How well do first-principles methods describe RbAs (P212121)?

### Volume
| source | value | notes |
|---|---|---|
| HSE | 35.48 Å³/atom | calculated |
| r²SCAN | 34.96 Å³/atom | calculated |
| HSEsol | 33.73 Å³/atom | calculated |
| GGA-PBE | 36.53 Å³/atom | calculated |
| r²SCAN+rVV10 | 33.79 Å³/atom | calculated |
| lab | 34.27 Å³/atom | diffraction |